At the DFT-HSE06 level, LuScO3 (P3m1) shows a calculated band-gap energy of 5.41 eV.
At the r2SCAN+rVV10 level, NiAgAl₃ (P3m1, No. 156) shows a calculated band-gap energy of 0.00 eV.
At the HSE06@PBE level, TaPO5 (C2/c) (-3.6% biaxial strain in the (100) plane) shows a calculated band-gap energy of 5.68 eV.
At the AM05 level, ordered PbZr₀.₅Ti₀.₅O₃ (P4mm, No. 99) shows a calculated band-gap energy of 2.37 eV.
According to WC, LaAl₂ScO₆ (P3m1, No. 156) has a calculated band-gap energy of 2.96 eV.
According to PBEsol0, cubic BaF2 (Fm-3m) has a calculated band-gap energy of 9.28 eV. Experiment gives BaF2 (Fm-3m) a band gap of 10.59 eV (fluorite, low temperature).
At the DFT-PBEsol level, Cu₆SnPb (Pmm2, No. 25) shows a calculated band-gap energy of 0.00 eV.
At the DFT (LDA) level, BaTiO3 (Pm-3m) (on the lattice of PbTiO3) shows a calculated band-gap energy of 1.86 eV. Experimentally, unstrained BaTiO3 (Pm-3m) has a band gap of 3.41 eV (thermal gap from high-temperature equilibrium conductivity (above 600 C), conductivity minimum vs PO2).
At the DFT-PBEsol level, GaAlS₃ (Cc, No. 9) (-1.5% biaxial strain in the (001) plane) shows a calculated band-gap energy of 2.23 eV.
At the DFT-PBE level, a free-standing 2D crystal of ordered In₀.₇₅Ga₀.₂₅Se₀.₇₅S₀.₂₅ (+2.4% biaxial strain in its plane) shows a calculated band-gap energy of 1.45 eV.
At the HSE06@PBE level, ordered Ga₀.₅Al₀.₅Sb (R3m, No. 160) shows a calculated band-gap energy of 1.09 eV.
At the r2SCAN+D4 level, parascandolaite (KMgF₃) shows a calculated band-gap energy of 8.38 eV.
At the DFT (LDA) level, SnTe (Pm3̄m, No. 221) shows a calculated band-gap energy of 0.00 eV. Experimentally, SnTe (Fm-3m) has a band gap of 0.18 eV.
According to GW (G₀W₀@PBE), ordered Na₀.₅Li₀.₅Cl₀.₅Br₀.₅ (R3m, No. 160) has a calculated band-gap energy of 7.00 eV.
According to DFT (LDA), rock-salt YbTe has a calculated band-gap energy of 0.00 eV. In experiments on it, the band gap is 1.75 eV (upper end of a quoted experimental range).
According to DFT-PBEsol, Ta₂NbN₃ (Cm, No. 8) (+1% biaxial strain in the (001) plane) has a calculated band-gap energy of 0.00 eV.
According to DFT-HSE06, rock-salt MgS has a calculated band-gap energy of 3.77 eV.
According to DFT-PBEsol, Ir3Ni5 (Cmm2) has a calculated band-gap energy of 0.00 eV.
At the HSE03 level, ordered KTa₀.₅Nb₀.₅O₃ (P4/mmm, No. 123) shows a calculated band-gap energy of 2.59 eV. Experiment gives KTa0.5Nb0.5O3 (alloy) a band gap of 3.6 eV.
At the r2SCAN+rVV10 level, ordered Cd₀.₅Hg₀.₅I₂ (P4̄m2, No. 115) (-2.25% biaxial strain in the (001) plane) shows a calculated band-gap energy of 1.85 eV.
According to HSE06@PBE, ZrSiC₂ (P6₃mc, No. 186) (-1% biaxial strain in the (10-10) plane) (remark: doubtful: the k-points may have missed a band edge, or a crossing of bands) has a calculated band-gap energy of 1.39 eV.
According to HSE06@PBE, a free-standing 2D crystal of HfS₂ has a calculated band-gap energy of 2.25 eV.
At the DFT-HSE06 level, ordered BaSnSe₁.₅S₀.₅ (I4/mmm, No. 139) (at 1 GPa) shows a calculated band-gap energy of 0.66 eV.
At the DFT-PBE level, ordered Hg₀.₂₅Zn₀.₇₅Se₀.₅Te₀.₅ (P3m1, No. 156) (-3% biaxial strain in the (0001) plane) shows a calculated band-gap energy of 0.00 eV.